1T-ZrTe2 (P-3m1, #164) (uniaxial [1-100] strain of -0.8%) was studied in rev-vdW-DF2, where its volume per atom equals 29.7 Å³/atom.
orthorhombic Ga2Fe (Fddd, #70) was studied in GGA-PBEsol, where its volume per atom equals 13.0 Å³/atom.
Within LDA, tetragonal NbSrPO2 (P4/mmm, #123) is found to have a volume per atom of 16.0 Å³/atom.
Within r²SCAN, orthorhombic Cu3Pt (Pmm2, #25) is found to have a volume per atom of 12.7 Å³/atom.
hexagonal Sb3Se3O (P63/m, #176) was studied in SG4, where its volume per atom equals 25.3 Å³/atom.
Within r²SCAN, hexagonal SrRbSb (P63/mmc, #194) is found to have a volume per atom of 37.2 Å³/atom.
Within PET-OMat-S (machine-learned potential), Ti2GaN (P63/mmc) (+2.25% uniaxial strain along [0001]) is found to have a volume per atom of 13.3 Å³/atom.
Within GGA-PBEsol, trigonal CrTaTi4Si4 (P3m1, #156) is found to have a volume per atom of 16.5 Å³/atom.
Within MACE-MPA-0 (machine-learned potential), NbMoAl6 (P4/mmm) is found to have a volume per atom of 15.0 Å³/atom.
monoclinic Sn3VS4Te4 (C2, #5) was studied in MACE-MPA-0 (machine-learned potential), where its volume per atom equals 28.5 Å³/atom.
CdZrO3 (R-3c) was studied in r²SCAN, where its volume per atom equals 13.0 Å³/atom.
trigonal Mo5Ti (P-3m1, #164) was studied in r²SCAN, where its volume per atom equals 15.6 Å³/atom.
wurtzite InSb (P63mc, #186) was studied in r²SCAN, where its volume per atom equals 35.2 Å³/atom. Experiment gives InSb (F-43m) a volume of 34.12 Å³/atom (diffraction).
AgCuCl6 (R-3) (at 3 GPa) was studied in CHGNet 0.3.0 (machine-learned potential), where its volume per atom equals 19.9 Å³/atom.
tetragonal RhNb (P4/mmm, #123) was studied in TM, where its volume per atom equals 15.5 Å³/atom. Measurements on it find a volume of 15.38 Å³/atom (diffraction).
monoclinic InB3NP3 (Pm, #6) (under 12 GPa) was studied in GFN1-xTB (tight binding), where its volume per atom equals 11.6 Å³/atom.